r²SCAN run on In3AlN4 [R3m] finished: density = 6.218 g/cm³, mean distance to the nearest neighbour = 2.052 Å, lattice constant a = 3.418 Å, lattice constant c = 33.84 Å, mean distance from the N site to its 4 nearest neighbours = 2.103 Å
GGA-PBEsol run on MoIrCuAl₃ [P2/m] finished: density = 7.090 g/cm³, mean distance to the nearest neighbour = 2.595 Å, lattice constant a = 5.223 Å, lattice constant b = 4.259 Å, lattice constant c = 5.227 Å, β of the conventional cell = 119.4 °
GGA-PBEsol run on ε-triiron nitride finished: density = 7.836 g/cm³, mean distance to the nearest neighbour = 1.871 Å, lattice constant a = 4.567 Å, lattice constant c = 4.259 Å, mean distance from the Fe site to its 2 nearest neighbours = 1.871 Å; vs expt.: density = 7.36 g/cm³, a = 4.716, c = 4.394 Å (diffraction)
r²SCAN run on CuIn₂ [Fm3̄m] finished: density = 7.789 g/cm³, mean distance to the nearest neighbour = 2.728 Å, lattice constant a = 6.300 Å, mean distance from the Cu site to its 8 nearest neighbours = 2.728 Å
HSE run on ZnCd₂Se₃ [I2₁2₁2₁] finished: density = 6.086 g/cm³, mean distance to the nearest neighbour = 2.593 Å, lattice constant a = 4.107 Å, lattice constant b = 7.265 Å, lattice constant c = 19.28 Å, mean distance from Zn to its 4 nearest neighbours = 2.533 Å
r²SCAN run on NaInO2 [I-42d] finished: density = 4.565 g/cm³, mean distance to the nearest neighbour = 2.129 Å, mean distance from Na to its 4 nearest neighbours = 2.330 Å
r²SCAN run on HgMg3TeSe3 [R3m] finished: density = 4.610 g/cm³, mean distance to the nearest neighbour = 2.625 Å, lattice constant a = 8.675 Å, lattice constant c = 10.58 Å, mean distance from Se to its 4 nearest neighbours = 2.621 Å, mean distance from Te to its 4 nearest neighbours = 2.758 Å
r²SCAN run on In₃B₂NAs₄ [R3m] finished: density = 5.769 g/cm³, mean distance to the nearest neighbour = 2.177 Å, lattice constant a = 3.754 Å, lattice constant c = 48.10 Å, mean distance from the In site to its first shell of neighbours = 2.387 Å
r²SCAN run on ordered Hg₀.₂₅Zn₀.₇₅O [P4̄m2] finished: density = 7.338 g/cm³, mean distance to the nearest neighbour = 2.005 Å, lattice constant a = 3.270 Å, lattice constant c = 9.753 Å, mean distance from the Hg site to its 4 nearest neighbours = 2.267 Å
r²SCAN run on Ba₂Cd₂Au₄LiZn [C222] finished: density = 9.162 g/cm³, mean distance to the nearest neighbour = 2.892 Å, lattice constant a = 6.289 Å, lattice constant b = 12.47 Å, lattice constant c = 6.284 Å, mean distance from the Li site to its 8 nearest neighbours = 2.997 Å
r²SCAN run on PdSbSe [Pmn2₁] finished: density = 7.555 g/cm³, mean distance to the nearest neighbour = 2.615 Å, lattice constant a = 4.045 Å, lattice constant b = 5.245 Å, lattice constant c = 6.364 Å, mean distance from the Pd site to its 6 nearest neighbours = 2.654 Å; vs expt.: PdSbSe (milotaite, P213): density = 8.09 g/cm³ (calculated from X-ray cell)
GGA-PBEsol run on Li2O [Fm-3m], -3% biaxial strain in the (110) plane finished: density = 2.157 g/cm³, mean distance to the nearest neighbour = 1.929 Å, shortest distance from O to its first shell of neighbours = 1.929 Å, longest distance from O to its first shell of neighbours = 1.982 Å, strain normal to the (110) plane = 1.423 %; vs expt.: unstrained Li2O (Fm-3m): density = 2013 kg/m³ (298 K)
r²SCAN run on HfPtCu4 [F-43m] finished: density = 13.12 g/cm³, mean distance to the nearest neighbour = 2.545 Å, lattice constant a = 6.824 Å, mean distance from the Pt site to its 16 nearest neighbours = 2.860 Å
r2SCAN+rVV10 run on BaSrGe₄As₄ [P2/m] finished: density = 5.532 g/cm³, mean distance to the nearest neighbour = 2.720 Å, lattice constant a = 6.973 Å, lattice constant b = 4.034 Å, lattice constant c = 9.000 Å, β of the conventional cell = 104.9 °
r²SCAN run on Ba₂AlInO₅ [Fmm2] finished: density = 5.891 g/cm³, mean distance to the nearest neighbour = 2.052 Å, lattice constant a = 7.821 Å, lattice constant b = 8.369 Å, lattice constant c = 8.553 Å, mean distance from In to its 5 nearest neighbours = 2.160 Å
r²SCAN run on YNiSb [P6₃/mmc] finished: density = 7.075 g/cm³, mean distance to the nearest neighbour = 2.709 Å, lattice constant a = 4.290 Å, lattice constant c = 7.931 Å, mean distance from the Sb site to its 3 nearest neighbours = 2.477 Å
r²SCAN run on Ca₂ZnAsSb [Cmc2₁] finished: density = 4.354 g/cm³, mean distance to the nearest neighbour = 2.751 Å, lattice constant a = 4.323 Å, lattice constant b = 16.05 Å, lattice constant c = 7.524 Å, mean distance from the Zn site to its 4 nearest neighbours = 2.682 Å
r²SCAN run on GaSbNAs [Pmn2₁] finished: density = 5.905 g/cm³, mean distance to the nearest neighbour = 2.151 Å, lattice constant b = 7.322 Å, mean distance from the Sb site to its 3 nearest neighbours = 2.314 Å
r²SCAN run on K₅AuBr₄ [C2/m] finished: density = 3.254 g/cm³, mean distance to the nearest neighbour = 3.302 Å, lattice constant a = 15.56 Å, lattice constant b = 4.673 Å, lattice constant c = 11.49 Å, β of the conventional cell = 119.6 °
r²SCAN run on PdNi₅ [Cmmm] finished: density = 9.762 g/cm³, mean distance to the nearest neighbour = 2.469 Å, lattice constant a = 3.571 Å, lattice constant b = 10.67 Å, lattice constant c = 3.571 Å, mean distance from the Pd site to its 12 nearest neighbours = 2.548 Å
r²SCAN run on Pt₄Sn₃SiS₄ [P1] finished: density = 9.532 g/cm³, mean distance to the nearest neighbour = 2.431 Å, lattice constant a = 6.061 Å, lattice constant b = 6.087 Å, lattice constant c = 6.105 Å, mean distance from Si to its 4 nearest neighbours = 2.391 Å
HSE run on Mg6TiO8 [Fm-3m], +0.75% uniaxial strain along [001] finished: density = 3.563 g/cm³, mean distance to the nearest neighbour = 2.030 Å, shortest distance from O to its first shell of neighbours = 1.944 Å, longest distance from O to its first shell of neighbours = 2.127 Å, mean transverse strain = -0.197 %
r²SCAN run on MgCdSe2 [Pmmn] finished: density = 5.604 g/cm³, mean distance to the nearest neighbour = 2.758 Å, lattice constant a = 3.953 Å, lattice constant b = 5.576 Å, lattice constant c = 7.923 Å, mean distance from Se to its 6 nearest neighbours = 2.795 Å
r²SCAN run on Rb₂CaZnF₆ [Fm3̄m] finished: density = 4.142 g/cm³, mean distance to the nearest neighbour = 2.258 Å, lattice constant a = 8.555 Å, mean distance from the Ca site to its 6 nearest neighbours = 2.236 Å